Simulation summary

| Formula | Symmetry | System | Functional | Remark | Result | lab value |
|---|---|---|---|---|---|---|
| NbGaF6 | P312, No. 149 | - | SevenNet-0 (machine-learned potential) | doubtful: it relaxed to a cell whose proportions differ from the given one's by over 8%; without LO-TO splitting | highest Γ-point phonon frequency 631 cm⁻¹ | - |
| Pb2HgO2Cl2 | C2/m, No. 12 | - | LDA | doubtful: it includes the strain energy of another functional's geometry | formation enthalpy -1.18 eV/atom | - |
| TiSi | P63/mmc, No. 194 | - | PET-OMAD-S (machine-learned potential) | - | volume 14.6 Å^3/atom | - |
| InN | F-43m, No. 216 | under uniaxial strain of -1.2% in the [111] direction | r2SCAN | - | volume 15.6 Å^3/atom | unstrained InN (P63mc): volume = 15.39 Å³/atom (diffraction) |
| AgCu | Pmma | - | PET-OMAD-S (machine-learned potential) | without LO-TO splitting | highest Γ-point phonon frequency 213 cm⁻¹ | - |
| PtS2Cl6 | P-1, No. 2 | under 2 GPa | r²SCAN+D3(BJ) | - | longest Pt bond length in the first coordination shell 2.304 angstrom; relative volume variation -9.496 % | - |
| GaAl2N3 | I4/mmm, No. 139 | - | PBEsol | doubtful | κph ∥ c at 300 K 20.07 W/m-K | - |
| ordered Ga0.5Al0.5As0.75Sb0.25 | Amm2, No. 38 | - | r2SCAN | - | hole effective mass mh* harmonically averaged over directions 0.173 m_0 | - |
| KGeF3 | P21/m, No. 11 | - | HSE06+BSE | - | binding energy of the lowest Q = 0 exciton 1.800 eV; EX (lowest bright state) 3.389 eV; index of refraction at 589 nm (excitons included) 1.791 | - |
| Y2ZrN3 | I4/mmm, No. 139 | - | MACE-MPA-0 (machine-learned potential) | - | volume 13.8 Å^3/atom | - |
| CaIn4Sb2 | R-3m, No. 166 | - | PET-OMAD-S (machine-learned potential) | - | lowest q = 0 optical phonon frequency ν_opt (minus sign if imaginary) 28.13 cm⁻¹ | - |
| LiBC | P-6m2, No. 187 | - | r2SCAN | - | formation enthalpy -0.45 eV/atom | - |